Simulation summary

* C<sub>4</sub>H<sub>8</sub>CuN<sub>2</sub>O<sub>4</sub> [P2<sub>1</sub>/c, no. 14], at 6 GPa: MVS calculated band gap 1.17 eV
* Ba<sub>2</sub>MnB<sub>2</sub>O<sub>6</sub> [C2/m, no. 12], magnetic moments reversed on every other (001) plane: r²SCAN magnetic moment 0.00 μB/atom
* ScAgZnAl [F-43m, no. 216]: WC density of states within about 0.2 eV of the Fermi level 0.311 states/eV per atom, mean Fermi velocity 7.776 10⁵ m/s
* MgZnO<sub>2</sub> [Pna2<sub>1</sub>, no. 33]: rigid-ion Morse (force field) energy relative to the Pm order -0.618 meV/atom
* SiGe<sub>7</sub> [P-4m2, no. 115], -1.5% [001] uniaxial strain: r²SCAN mean transverse strain 0.404 %
* He [P6<sub>3</sub>/mmc, no. 194], at 1.5 GPa: LDA calculated smallest direct gap 17.78 eV
* BaCa3Mg4P4H4 [I4mm]: r²SCAN formation energy -0.90 eV/atom
* CuTl<sub>5</sub> [P4/mmm, no. 123]: r²SCAN formation energy 0.14 eV/atom
* Ge<sub>3</sub>Si<sub>6</sub>C [R3m, no. 160], +2% (0001) biaxial strain, out-of-plane dimension fixed: HLE17 density of states within about 0.2 eV of the Fermi level 0.042 states/eV per atom
* Si5Te6 [C2/m]: r²SCAN density 5.402 g/cm³, mean distance to the nearest neighbour 2.767 Å, lattice constant a 6.971 Å, lattice constant b 12.15 Å, lattice constant c 6.983 Å, β of the conventional cell 109.6 °
* In<sub>4</sub>Ga<sub>3</sub>P<sub>5</sub>Bi<sub>2</sub> [R3m, no. 160]: PET-MAD-S 1.6 (machine-learned potential) formation energy -0.05 eV/atom
* Bi<sub>2</sub>STeH<sub>2</sub> [P-3m1, no. 164]: HSE03 calculated band gap 0.00 eV
* TiNi<sub>5</sub> [F-43m, no. 216]: AM05 density of states within about 0.2 eV of the Fermi level 1.190 states/eV per atom
* ZrCuAl [Imma, no. 74]: r²SCAN formation energy -0.46 eV/atom
* cubic Laves phase YCo<sub>2</sub>, +1.6% equibiaxial strain in (111): mBEEF calculated band gap 0.00 eV [lab value: unstrained YCo2 (Fd-3m): band gap 0 eV (a metal, no gap)]
* Hf2ZrSnS8 [C2/m]: r²SCAN+D3(BJ) density 5.025 g/cm³, mean distance to the nearest neighbour 2.545 Å, lattice constant a 11.80 Å, lattice constant b 14.61 Å, lattice constant c 8.634 Å, β of the conventional cell 133.0 °